{"formula": "Nb1 O4 Ta1", "sg": "P-421m, tetragonal", "xc": "PET-OMat-S (machine-learned potential)", "Hill shear modulus [GPa]": 78.30, "Hill Young's modulus EH [GPa]": 210.9, "elastic stiffness c11 [GPa]": 285.4, "elastic stiffness c12 [GPa]": 179.9, "elastic stiffness c13 [GPa]": 208.0, "elastic stiffness c33 [GPa]": 320.1}
{"formula": "Al4 Cu1 Rh1", "sg": "P4/mmm, tetragonal", "xc": "MACE-MPA-0 (machine-learned potential)", "bulk modulus [GPa]": 111}
{"formula": "rock-salt BN", "xc": "optB88-vdW", "ΔHf [eV per atom]": 0.17, "expt.": "BN (hexagonal, P63/mmc): formation enthalpy = -60.2 kcal/mol, or -1.31 eV/atom (298 K, fluorine combustion calorimetry)"}
{"formula": "Ba1 Pb6 Zr1", "sg": "P4/mmm, tetragonal", "xc": "PET-OMat-S (machine-learned potential)", "remark": "without LO-TO splitting", "ω_max(Γ) [cm^-1]": 104}
{"formula": "C3 Ge1 O8", "sg": "C2, monoclinic", "xc": "DFT-LDA", "hole effective mass (harmonic mean over directions) [mₑ]": 2.021}
{"formula": "In2GaAlO6", "sg": "P-6m2", "case": "+3% biaxial strain in the (11-20) plane", "xc": "DFT (PBE)", "remark": "doubtful", "hole effective mass (harmonic mean over directions) [mₑ]": 2.034}
{"formula": "As2 Li1 Sn1 Tl1", "sg": "P-4m2, tetragonal", "case": "on the lattice of LiTlSnP2", "xc": "DFT (PBE)", "mean nearest-neighbor separation [Å]": 2.743, "mean As-site bond distance (CN = 4) [Å]": 2.667}
{"formula": "Co1 F3 K1", "sg": "P4/mmm, tetragonal", "case": "-3% uniaxial strain along [100]", "xc": "AM05", "mean atomic volume [Å³ per atom]": 13.2, "expt.": "unstrained Co1 F3 K1 (Pm-3m): volume = 13.49 Å³/atom (diffraction)"}
{"formula": "Al2 Lu1 O6 Y1", "sg": "P-3m1, trigonal", "case": "-1% biaxial strain in the (10-10) plane", "xc": "r2SCAN meta-GGA", "lattice constant c [Å]": 11.32, "D_calc [g/cc]": 6.011, "mean nearest-neighbor separation [Å]": 1.915, "shortest Lu nearest-neighbour distance [Å]": 2.214, "longest Lu bond length in the first coordination shell [Å]": 2.226, "(10-10) out-of-plane strain [%]": 1.044}
{"formula": "S3 Sn1 Zn1", "sg": "P3m1, trigonal", "case": "started as P3m1", "xc": "revPBE+D3", "conduction-band effective mass [mₑ]": 0.42}
{"formula": "Ga1 In2 S3 Se1", "sg": "P3m1, trigonal", "case": "+4.5% uniaxial strain along [11-20]", "xc": "DFT-LDA", "mean density of states in a window of roughly ±0.2 eV centred on EF [states/eV per atom]": 0.415}
{"formula": "Ga1 In1 Sb2", "sg": "P3m1, trigonal", "xc": "DFT-LDA", "mean atomic volume [Å³ per atom]": 31.0}
{"formula": "Al1 As1 In1 Sb1", "sg": "Pmm2, orthorhombic", "xc": "MACE-MPA-0 (machine-learned potential)", "mean atomic volume [Å³ per atom]": 29.4}
{"formula": "Pd1 Pt3 Si4", "sg": "Pm, monoclinic", "case": "+1% biaxial strain in the (010) plane", "xc": "DFT (PBEsol)", "longest Pd bond length in the first coordination shell [Å]": 2.897, "(010) out-of-plane strain [%]": -1.210}
{"formula": "Hf1 O5 W1", "sg": "Pmn21, orthorhombic", "xc": "r2SCAN meta-GGA", "remark": "doubtful", "hole effective mass (harmonic mean over directions) [mₑ]": 1.648}
{"formula": "Hg2Zn2S3Se", "sg": "Pm", "xc": "Stillinger-Weber (force field)", "bulk modulus [GPa]": 72}
{"formula": "Ca1 H4 Mg1", "sg": "P21/m, monoclinic", "case": "-0.75% biaxial strain in the (010) plane", "xc": "DFT (PBE)", "remark": "without LO-TO splitting", "ω_max(Γ) [cm^-1]": 1396}
{"formula": "SnSiO4", "sg": "C2", "case": "at 12 GPa", "xc": "HSE06@PBE", "calculated minimum direct band gap [eV]": 3.690}
{"formula": "Mo2 Re1 S8 Ta1", "sg": "Pmm2, orthorhombic", "xc": "rev-vdW-DF2", "mean atomic volume [Å³ per atom]": 18.1}
{"formula": "Hf1 N1 W1", "sg": "Cmmm, orthorhombic", "xc": "MACE-MPA-0 (machine-learned potential)", "remark": "without LO-TO splitting", "ω_max(Γ) [cm^-1]": 468}
{"formula": "Ti", "sg": "Fm-3m", "xc": "DFT-LDA", "bulk modulus [GPa]": 126, "expt.": "Ti (P63/mmc): bulk modulus = 105.1 GPa (isothermal)"}
{"formula": "Sc2InAlO6", "sg": "R3", "case": "on the lattice of Sc2GaAlO6", "xc": "DFT (PBE)", "mean nearest-neighbor separation [Å]": 1.954, "mean In-site bond distance (CN = 6) [Å]": 2.167}
{"formula": "Bi2 O2 Se1", "sg": "I4/mmm, tetragonal", "case": "+4.5% uniaxial strain along [001]", "xc": "DFT-LDA", "ΔE vs. the undeformed cell [meV per atom]": 11.74, "axial stress under uniaxial loading (tensile positive) [GPa]": 4.731}
{"formula": "Al5 Sn1", "sg": "C2/m, monoclinic", "xc": "SevenNet-0 (machine-learned potential)", "remark": "doubtful: it relaxed to a cell whose proportions differ from the given one's by over 8%", "minimum optical phonon frequency ω_min at the Γ point (imaginary modes negative) [cm^-1]": 33.32}